Simulation summary

Within HSE06@PBE, MgO3Sn2 in Cmc21 is found to have a calculated band gap of 1.79 eV.

CaHg2Sb2 in I4/mmm (at a pressure of 2 GPa) was studied in DFT-PBE, where its density of states within about 0.2 eV of the Fermi level equals 0.478 states/eV per atom.

Within PBE+D3(BJ), HfTiI8 in P2 (+0.5% uniaxial strain along [010]) is found to have an energy relative to the unstrained cell of 0.027 meV/atom and a uniaxial stress, positive in tension of 0.086 GPa.

Si2SrTi2 in P-3m1 was studied in PET-OMat-S (machine-learned potential), where its volume equals 24.0 Å³ per atom.

bcc Sn in Im-3m was studied in GFN1-xTB (tight binding), where its volume equals 19.7 Å³ per atom. In experiments on Sn (I41/amd), the volume is 27.05 Å³/atom (diffraction).

O7SnSr3Ti in I4mm was studied in MACE-MPA-0 (machine-learned potential), where its lowest optical phonon at the zone centre (negative if imaginary) equals -133.6 cm⁻¹.

BH4InS in F-43m (cell parameters taken from InBSF4) was studied in DFT-PBE, where its density of states within about 0.2 eV of the Fermi level equals 0.264 states/eV per atom.

Ge3N8Si3 in P-6 was studied in MS2, where its calculated band gap equals 3.60 eV.

Within DFT-PBEsol, Li3Pb in Fm-3m is found to have a volume of 18.2 Å³ per atom. As measured, Li3Pb (Fm-3m) has a volume of 18.69 Å³/atom (diffraction).

Within DFT-PBEsol, 6H-silicon carbide (+1% (0001) biaxial strain) is found to have an electron effective mass of 0.49 electron masses. In the lab, unstrained SiC (6H, P63mc) shows an electron mass of 0.69 m_e.

Within DFT-PBEsol, NbP2Ta in Imm2 (+2% (001) biaxial strain) is found to have a longest distance from P to its first shell of neighbours of 2.554 Å and a strain normal to the (001) plane of -1.751 %.

Within HSE06@PBE, AuBiSSe in R3m (at a pressure of 3 GPa) is found to have a calculated smallest direct gap of 2.308 eV.